Simulation summary

GFN1-xTB (tight binding) run on In2GaAl3P6 [Cm] finished: mean atomic volume = 23.1 Å3/atom
DFT-r2SCAN run on SiGe₂N₄ [P2₁/m], biaxially strained by +1% in the (001) plane finished: mean atomic volume = 11.8 Å3/atom
GFN1-xTB (tight binding) run on Ge3Si5 [P3m1] finished: mean atomic volume = 22.8 Å3/atom
DFT-PBEsol run on Au₃LaBa₂O₇ [Pmmm] finished: mean atomic volume = 16.0 Å3/atom
DFT-PBEsol run on BiOF [R-3m] finished: mean atomic volume = 15.3 Å3/atom; vs lab value: BiOF (P4/nmm): volume = 14.66 Å³/atom (diffraction)
PET-MAD-S 1.6+D3(BJ) (machine-learned potential) run on AlIn₅As₆ [P3m1], biaxially strained by -0.75% in the (0001) plane finished: mean atomic volume = 26.7 Å3/atom
PET-OMat-S (machine-learned potential) run on Pb₃Ge₂Se₅ [R3̄m] finished: mean atomic volume = 27.0 Å3/atom
PET-MAD-S 1.6 (machine-learned potential) run on SiO₂ [Ima2] finished: mean atomic volume = 17.8 Å3/atom; vs lab value: SiO2 (P3221): volume = 12.55 Å³/atom (diffraction)
DFT-PBE run on Pd₂GeSi [P4mm] finished: mean atomic volume = 15.4 Å3/atom
SevenNet-l3i5 (machine-learned potential) run on Ta₂YLaO₈ [C2], biaxially strained by -2.4% in the (100) plane finished: mean atomic volume = 13.0 Å3/atom
PET-MAD-S 1.6 (machine-learned potential) run on Zr₂SnBaO₆ [P4/mmm] finished: mean atomic volume = 14.6 Å3/atom
SevenNet-0 (machine-learned potential) run on Mn6RuPtN2 [P4/mmm] finished: mean atomic volume = 11.5 Å3/atom
DFT-PBE run on TaSi₇C₈ [R3m] finished: mean atomic volume = 11.0 Å3/atom
DFT-r2SCAN run on MoW₂Ge₃Si₃ [I4mm], biaxially strained by -1% in the (001) plane finished: mean atomic volume = 14.0 Å3/atom
DFT-PBE run on NbVC₂ [R3̄m] finished: mean atomic volume = 10.3 Å3/atom
PET-OMAD-S+D3(BJ) (machine-learned potential) run on SnZnMgSe₄ [Ama2] finished: mean atomic volume = 24.9 Å3/atom
PET-OMat-S (machine-learned potential) run on NbNaO₃ [Amm2], uniaxial strain ε = -2% along [010] finished: mean atomic volume = 13.0 Å3/atom; vs lab value: unstrained NbNaO3 (Pbcm): volume = 11.88 Å³/atom (diffraction)
r²SCAN+D3(BJ)-ATM run on ZnMgO₂ [C2/m] finished: mean atomic volume = 9.4 Å3/atom
DFT-PBEsol run on WTeO₆ [P4cc], under an applied pressure of 2.5 GPa finished: mean atomic volume = 12.9 Å3/atom
PBE+D3(BJ) run on SnVS₃Se [P2₁/m], uniaxial strain ε = -1.5% along [001] finished: mean atomic volume = 20.2 Å3/atom
MACE-MPA-0 (machine-learned potential) run on Cu₂Ni₂Co [R3m], biaxially strained by +1.5% in the (0001) plane finished: mean atomic volume = 11.5 Å3/atom
DFT-r2SCAN run on Hf3CN2 [P2/m], +1% biaxial strain in the (100) plane finished: mean atomic volume = 12.0 Å3/atom
PET-OMAD-S (machine-learned potential) run on In2BSb3 [P-3m1], +2% biaxial strain in the (11-20) plane finished: mean atomic volume = 23.7 Å3/atom
DFT (LDA) run on W₂Sr₃O₉ [R3̄c] finished: mean atomic volume = 12.6 Å3/atom